First-principles data

crystal & symmetry & system & functional & remark & result & measured \\
\hline
Zr3Pd4P4 & Immm & Te substituting for P (8-fold site), 1 in 12 & r2SCAN meta-GGA & - & unit cell dimension a 3.657 Å; b-axis lattice constant 7.585 Å; lattice parameter c 13.03 Å; ⟨d_NN⟩ (dopant site, 2-fold coordination) 2.614 Å; volume change per atom 2.606 % & - \\
Sc6IrAg5 intermetallic & Cmmm, no. 65 & - & r2SCAN meta-GGA & - & enthalpy of formation -0.44 eV per atom & - \\
L21 HoCu2In & - & - & MACE-MPA-0 (machine-learned potential) & - & average volume per atom 18.5 Å³/atom & volume 17.77 Å³/atom (diffraction) \\
BaIr2In9 intermetallic & P6/mmm, no. 191 & point defect Zn_In (10-fold site), site fraction 1/18 & DFT (PBEsol) & - & substitution energy E_sub 0.24 eV & - \\
(100)-oriented Cs3Ag2Cl3Br2 surface & I4/mmm, no. 139 & film 10.2 angstroms in thickness & BEEF-vdW & - & conduction band minimum below the vacuum level 3.00 eV & - \\
MgScAu2 intermetallic & Fm-3m, no. 225 & - & r2SCAN meta-GGA & - & unit cell dimension a 6.648 Å; D_calc 10.47 g/cm^3; mean nearest-neighbour distance 2.878 Å; shortest interatomic contact 2.878 Å & - \\
Ga2AlAs2Sb & Pm, no. 6 & point defect Sb_As^{×} (site 3 of 4), 24 atoms per supercell, pure elements as reference & PBEsol+D3 & doubtful: it includes the strain energy of another functional's geometry & energy of formation 0.41 eV & - \\
Hf2Zr2MoWIr2 & P-4m2 & - & HSE06 hybrid DFT & - & DOS near E_F (about ±0.4 eV) 0.669 states/eV per atom; enthalpy of mixing ΔH_mix from the F-43m end members HfZrMoIr and HfZrWIr -0.794 meV per atom & - \\
In5AlP2As4 & P3m1, no. 156 & point defect Va_P^{×} (next to 4 In), 48 atoms per supercell, pure elements as reference & MS1 & doubtful: it includes the strain energy of another functional's geometry & energy of formation 2.42 eV & - \\
potassium iridium sulfide (KIrS2) & R-3m, no. 166 & (11-20) surface, film 5.6 angstroms in thickness & HSEsol & - & theoretical band gap 0.00 eV & - \\
rubidium titanium fluoride (Rb2TiF5) & Immm, no. 71 & (010) surface, film 15.8 angstroms in thickness & SCAN+rVV10 & - & DOS near E_F (about ±0.2 eV) 0.126 states/eV per atom; spin polarization near the Fermi level 99.97 %; largest on-site spin moment 1.002 Bohr magnetons & - \\
RuCo2Al intermetallic & Fm-3m, no. 225 & (110) surface, film 4.1 angstroms in thickness & TASK & - & net spin moment 1.19 μ_B/atom & - \\
tantalum tungsten nitride (Ta3W4N7) & P-6m2, no. 187 & point defect C_N (site 4 of 4), 14.3% C doping & DFT (PBEsol) & - & DOS near E_F (about ±0.4 eV) 0.322 states/eV per atom & - \\
TaSn2 & P3112 & - & HSE06 hybrid DFT & - & DOS near E_F (about ±0.4 eV) 0.344 states/eV per atom & - \\
Mn2Co2SiGe & P-6m2, no. 187 & - & MACE-MPA-0 (machine-learned potential) & - & lowest zone-center optical phonon frequency (negative if imaginary) -65.70 1/cm & - \\
(100)-oriented Fr2WOCl5 surface & I4mm, no. 107 & film 7.1 angstroms in thickness & DFT (PBEsol) & - & vacuum work function 4.27 eV & - \\
(11-20)-oriented Ca2Cu2AsSb surface & P-6m2, no. 187 & film 8.6 angstroms in thickness & DFT (PBEsol) & - & surface energy per unit area 0.99 J m⁻² & - \\
ZrRuCoAl & Imm2 & - & PET-OMat-S (machine-learned potential) & - & average volume per atom 14.7 Å³/atom & - \\
MoIr2 intermetallic & Cmcm, no. 63 & - & DFT (PBEsol) & - & DOS near E_F (about ±0.2 eV) 0.644 states/eV per atom & - \\
strontium indium tin oxide (SrIn2SnO6) & - & thin film exposing the (11-20) face, roughly 11 angstroms thick, using the ordered phase's crystallographic axes, outermost oxygen atoms replaced by selenium & r2SCAN meta-GGA & - & conduction band minimum below the vacuum level 4.53 eV & - \\
VPO4F & C2/c, no. 15 & point defect Va_V^{×}, 28-site supercell & r2SCAN meta-GGA & - & mean outward relaxation of the nearest neighbours around the defect 0.160 Å; largest atomic shift in the host crystal 0.439 Å & - \\
Ca2Au3Bi intermetallic & P6/mmm, no. 191 & point defect Mg_Ca (next to 8 Au, 4 Bi and 2 Ca), 25% Mg doping & r2SCAN meta-GGA & doubtful: the k-mesh, or the interpolation on it, may be too coarse & volume change per atom -2.857 % & - \\
plutonium telluride (PuTe2) & P4/nmm, no. 129 & (100) surface, film 10.9 angstroms in thickness & BEEF-vdW & - & DOS near E_F (about ±0.2 eV) 1.959 states/eV per atom; spin polarization near the Fermi level 93.07 %; largest on-site spin moment 5.167 Bohr magnetons & - \\
Au5Ag4Zn intermetallic & P4/mmm, no. 123 & (101) surface, film 11.4 angstroms in thickness & r2SCAN+SOC & doubtful: it includes the strain energy of another functional's geometry & surface energy per unit area 1.12 J m⁻² & - \\